[r2SCAN+SOC] BaSrPt2Ge6 (Amm2, no. 38): energy of formation = -0.66 eV per atom
[vdW-DF-C09] MgCd4STe4 (I-4m2): energy of formation = -0.47 eV per atom
[r2SCAN] Mg2CuF8 (C2/m, no. 12): energy of formation = -2.58 eV per atom
[HSE06] HgWO4 (Cmcm, no. 63): energy of formation = -1.46 eV per atom [measured: HgWO4 (C2/c): formation enthalpy -937 kJ/mol, or -1.62 eV/atom (298 K)]
[PBEsol] BaLuCuAlO5 (P4mm, no. 99): energy of formation = -2.65 eV per atom
[optB86b-vdW] ZrCuSi (P6_3/mmc, no. 194) (remark: doubtful: it includes the strain energy of another functional's geometry): energy of formation = -0.64 eV per atom
[PET-MAD-S 1.6+D3(BJ) (machine-learned potential)] BiN2F5 (Immm, no. 71): energy of formation = -1.46 eV per atom
[r2SCAN+rVV10] MnPdSeS3 (Cm, no. 8): energy of formation = -0.54 eV per atom
[PET-OMat-S (machine-learned potential)] SrCa3Ag4 (P3m1): energy of formation = -0.20 eV per atom
[optB86b-vdW] ZrTaSnS6 (Cm, no. 8) (remark: doubtful: it includes the strain energy of another functional's geometry): energy of formation = -1.12 eV per atom
[PET-OMAD-S+D3(BJ) (machine-learned potential)] HfZrSnS3Se3 (Cm): energy of formation = -1.13 eV per atom
[HSE06] Ti3Co4Pt (R-3m, no. 166): energy of formation = -0.21 eV per atom
[HSE06] LiBa2CuSb2 (P-6m2, no. 187): energy of formation = -0.98 eV per atom
[PET-OMat-S (machine-learned potential)] Hf2FeCo6 (C2/m, no. 12): energy of formation = -0.25 eV per atom
[vdW-DF-cx] CdLi2SiTe4 (I-42m, no. 121): energy of formation = -0.46 eV per atom
[LDA] Zn5SeTe4 (I-4) (remark: doubtful: it includes the strain energy of another functional's geometry): energy of formation = -0.43 eV per atom
[vdW-DF2] In3Ga3P2As4 (P3m1, no. 156): energy of formation = -0.25 eV per atom
[r2SCAN+rVV10] MgLa2MnO6 (R-3, no. 148): energy of formation = -3.27 eV per atom
[HSE06] CsCuSe (P6_3/mmc, no. 194): energy of formation = -0.81 eV per atom
[PBEsol] Pb6SnO8 (Fm-3m, no. 225): energy of formation = -1.15 eV per atom
[LDA] CaV2O6 (P4/mmm, no. 123) (remark: doubtful: it includes the strain energy of another functional's geometry): energy of formation = -2.89 eV per atom [measured: CaV2O6 (C2/m): formation enthalpy -2330 kJ/mol, or -2.683 eV/atom (298 K)]
[PBEsol] Ca5Au4Pb (P4/mmm): energy of formation = -0.72 eV per atom
[r2SCAN] Ba2ZnSbBi (Cmc2_1, no. 36) (remark: doubtful: it includes the strain energy of another functional's geometry): energy of formation = -0.95 eV per atom
[PBEsol] Sr2PbO4 (I4/mmm): energy of formation = -2.07 eV per atom [measured: Sr2PbO4 (Pbam): formation enthalpy -1565 kJ/mol (powder, 298.15 K, isoperibol solution calorimetry in 6M HCl)]